Calculated properties

compound, symmetry, case, functional, remark, result, measured
In3GaSe4, R3m, -, PET-OMAD-S+D3(BJ) (machine-learned potential), without LO-TO splitting, highest optical phonon frequency at Γ 260 cm^-1, -
YScCu2O2Te2, P4mm, same cell size and shape as YScCu2O2Se2, GGA-PBEsol, -, frequency of the lowest Γ-point optical mode (negative values denote imaginary frequencies) 81.02 cm^-1; one-third of the trace of the high-frequency dielectric tensor 10.76; static refractive index n(0) averaged over directions 3.280, -
GaSF, R3m, 4 GPa, HSE06+D3, -, calculated E_g 4.8 eV, -
6H-SiC, -, "(11-20) in-plane biaxial strain of +3%, no out-of-plane cell relaxation", rMGGAC, -, calculated E_g 2.4 eV, "unstrained SiC (6H, P63mc): band gap 3.0 eV (UV-Vis-NIR transmission)"
FeSi, Pm-3m, +2% biaxial strain in the (110) plane, HSE12s, without LO-TO splitting, highest optical phonon frequency at Γ 359 cm^-1, "unstrained FeSi (cubic B20, P213): highest zone-centre phonon 436 cm⁻¹ (Raman scattering)"
EuGe2, I4/mmm, -, GGA-PBEsol, -, frequency of the lowest Γ-point optical mode (negative values denote imaginary frequencies) 111.0 cm^-1, -
Rb3PSe4, I-43m, -, GW (G0W0@PBE), -, calculated E_g 3.5 eV, -
Li2CdSiSe4, I-42m, -, HSE, -, calculated minimum direct energy gap 2.961 eV; hole effective mass (harmonic mean over directions) 1.208 m_0, -
Mg2CoZnCu2, C2/m, -, HSE, -, bulk modulus 97 GPa, -
D022 Pd3In, -, -, r²SCAN, -, D(E) averaged from about 0.2 eV below to about 0.2 eV above E_F 0.365 states/eV per atom; Fermi velocity averaged over the Fermi surface 7.199 10⁵ m/s, -
TiW6, R-3m, -, GGA-PBEsol, -, atomic volume 16 Å³/atom, -
LaPt3Al2, P6/mmm, applied [0001]–[11-20] shear of +2.25%, r²SCAN, -, frequency of the lowest Γ-point optical mode (negative values denote imaginary frequencies) 12.22 cm^-1, -